crystal; space group; system; functional; remark; result; expt.
W₈Cr; #139; neutral W monovacancy (14-fold site), 27-atom cell, W-rich; DFT-HSE06; doubtful: it includes the strain energy of another functional's geometry; formation energy E_f 4.29 eV; -
Ir2Ni8Zn; C2/m; (001) surface, 10.9 Å film; HISS; doubtful: it includes the strain energy of another functional's geometry; surface energy -0.46 J/m2; -
Y3Cu2; Cmmm; (100) surface, 6.6 Å film; DFT (LDA); doubtful: it includes the strain energy of another functional's geometry; surface energy 1.25 J/m2; -
Mo3S3I; R-3; Br substituting for I, 1 in 4; r²SCAN-L; doubtful: it includes the strain energy of another functional's geometry; substitution energy -0.48 eV; -
Ti₂ZnAl₂Ga; #10; -; DFT-r2SCAN; -; avg. distance from Ga to its 12 NNs 2.784 Å; -
Co2Ge; -; (100) film, about 7 Å thick, with Pt for the outermost Co; DFT-HSE06; -; magnetization M 0.85 μB/atom; -
Y₂PdAg; #123; (110) surface plane, 9.9 Å film; r²SCAN+rVV10; -; surface energy 1.22 J/m2; -
Au₃Cu; #166; -; EAM (force field); -; mean atomic volume 15.9 Å^3/atom; Au3Cu (Pm-3m): volume = 17.07 Å³/atom (diffraction)
Ti₂TaBi; #123; (110) surface plane, 12.3 Å film; DFT-PBEsol; -; electron work function 4.22 eV; -
CaRhNiSi₂; #119; -; MACE-MPA-0 (machine-learned potential); -; lowest ω_opt(Γ) (< 0 if imaginary) 141.5 cm⁻¹; -
Ga₄Se₄TeS; #25; -; DFT-HSE06; -; theoretical band-gap energy 2.65 eV; -
MnNi₂Zn; #225; -; DFT-r2SCAN; -; mean atomic volume 11.9 Å^3/atom; -
tetragonal scheelite BVO; -; Bi-site Zr, 1 in 4; Hartree-Fock; -; "total magnetic moment per cell 1 μ_B; largest single-site spin moment (m_max) 0.998 μ_B"; -
Au₂Sn; #139; -; DFT-r2SCAN; -; formation enthalpy -0.04 eV atom⁻¹; -
TaVMo; -; (100) film, about 8 Å thick (on the ordered crystal's own axes), with Ti for the outermost V; rMS-RPBEl; -; electron work function 3.58 eV; -
GeBiGaTe₄; #12; sheet, 1 layer; r²SCAN+SOC; doubtful: it includes the strain energy of another functional's geometry; formation enthalpy -0.10 eV atom⁻¹; -